compound & symmetry & system & experiment & functional & remark & result \\
\hline
ordered Cd$_{0.25}$Zn$_{0.75}$Te & Cm & biaxial ε$_∥$ = -2.25%, (001) plane & - & PBEsol & - & average electron effective mass 0.08 m_0 \\
MgLa3 & Pm-3m & - & - & PBE & - & volume per atom 35.1 A^3/atom \\
Mg$_5$O$_6$Zn & Cmmm & - & - & PBE & - & lattice parameter a 4.263 Å; lattice constant b 12.79 Å; lattice parameter c 4.263 Å; density 4.041 g/cm^3; average distance from each atom to its closest neighbor 2.121 Å \\
HgMg$_3$S$_2$Se$_2$ & Pmm2 & - & - & PBE & doubtful & reciprocal of the direction-averaged inverse hole effective mass 0.807 m_0 \\
CoFe & Pm$\bar{3}$m & - & volume = 11.66 Å³/atom (diffraction) & MACE-MPA-0 (machine-learned potential) & - & volume per atom 11.7 A^3/atom \\
NbS$_4$V & - & 2D form, in-plane strain: +2%, biaxial & - & LDA & - & electronic DOS in a window of about ±0.2 eV centered on the Fermi energy 0.924 states/eV per atom; maximum spin magnetic moment on a single atom 0.000 μB; strain-induced change in total energy 10.37 meV atom⁻¹; mean in-plane stress (σ$_{xx}$ + σ$_{yy}$)/2 (negative in compression) 2.863 N/m \\
N$_7$TiZr$_6$ & R$\bar{3}$m & biaxial ε$_∥$ = +1.5%, (0001) plane & - & LDA & - & lattice parameter a 3.221 Å; lattice parameter c 53.57 Å; density 7.173 g/cm^3; average distance from each atom to its closest neighbor 2.248 Å; shortest N–X distance (X in the first shell) 2.183 Å; first-shell N bond distance (max.) 2.276 Å \\
AlGaInN$_3$ & Imm2 & biaxial ε$_∥$ = +1.2%, (001) plane & - & PET-OMat-S (machine-learned potential) & - & strain-induced change in total energy 2.372 meV atom⁻¹; average in-plane stress (σ$_{xx}$ + σ$_{yy}$)/2 (tensile > 0) 2.444 GPa \\
PbSe (lead selenide) & Cmcm & +2.4% uniaxial strain parallel to [100] & unstrained PbSe (rocksalt, Fm-3m): smallest direct gap = 0.29 eV (300 K, direct) & rev-vdW-DF2 & - & calculated E$_g$ (direct) 0.802 eV \\
Ag$_4$O$_5$Te & P$\bar{1}$ & biaxial ε$_∥$ = +1%, (010) plane & - & PBEsol & - & volume per atom 14.0 A^3/atom \\
HgSeTeZn & P3m1 & - & - & PBEsol & without LO-TO splitting & highest optical phonon frequency at Γ 204 cm^-1 \\
LaLuO3 & P3m1 & +1.5% uniaxial strain along [11-20] & - & PBE & - & strain-induced change in total energy -0.191 meV atom⁻¹; longitudinal stress in uniaxial tension (+) or compression (−) -0.072 GPa \\
CrO$_6$Y$_2$Zn & P2$_1$/c & - & - & PBE+U & - & volume per atom 11.4 A^3/atom \\
ordered In$_{0.5}$Ga$_{1.5}$O$_3$ & Cm & uniaxial ε_[001] = +2.4%, ε$_⊥$ = 0 & - & GFN1-xTB (tight binding) & - & strain-induced change in total energy 4.259 meV atom⁻¹; longitudinal stress in uniaxial tension (+) or compression (−) 4.702 GPa \\
cubic LAO & - & -1.5% uniaxial strain parallel to [111] & - & SevenNet-l3i5 (machine-learned potential) & without LO-TO splitting & highest optical phonon frequency at Γ 645 cm^-1 \\
Co$_2$CuFe$_2$Ni$_7$ & P$\bar{4}$m2 & - & - & PW91 & - & calculated band-gap energy 0.00 eV \\